Simulation summary

Experiment gives PbCl2 (Pnma) a volume of 25.91 Å³/atom (diffraction).
Q: What does PBEsol give for cotunnite (PbCl2) (Pnma)?
A: The V/N is 25.4 Å3/atom.

Task: estimate the PBE result for ScBN2 (P4/mmm).
Answer: average electron speed at the Fermi level 4.610 10⁵ m/s, VRH shear modulus G 122.9 GPa, aggregate Young's modulus Y (VRH) 306.0 GPa, elastic tensor component C11 432.5 GPa, elastic tensor component C12 41.78 GPa and elastic tensor component C13 131.9 GPa

Q: What does PBE give for Cs3La3Si2I4 (Cc)?
A: The V/N is 46.1 Å3/atom.

Task: estimate the r2SCAN result for ZrNi6Si6 (P6/mmm) ([0001] axis strained by +1.5%, remaining dimensions unchanged).
Answer: nearest-neighbor distance averaged over all atoms 2.392 Å, shortest Zr–neighbor distance in the first coordination shell 2.633 Å and d_max from Zr to its first coordination shell 3.119 Å

Task: estimate the PBE result for galena (PbS) (Fm-3m) (+1.5% uniaxial strain along [001]).
Answer: strain energy 2.205 meV/atom and uniaxial stress (tension positive) 1.674 GPa

Task: estimate the PBEsol result for Ca2SeSO6 (Pmn2_1) (under biaxial strain of +1.2% in the (001) plane).
Answer: theoretical bandgap energy 4.14 eV

Q: What does PET-OMAD-S (machine-learned potential) give for SrAu2 (P6/mmm)?
A: The VRH shear modulus G is 19.30 GPa, the aggregate Young's modulus Y (VRH) is 52.07 GPa, the elastic tensor component C11 is 117.6 GPa, the elastic tensor component C12 is 86.33 GPa, the elastic tensor component C13 is 35.95 GPa and the elastic tensor component C33 is 50.53 GPa.

Q: What does RPBE give for Pd5Si6 (C2/c) (P = 6 GPa)?
A: The density of states N(E) averaged over approximately EF ± 0.4 eV is 0.299 states/eV per atom.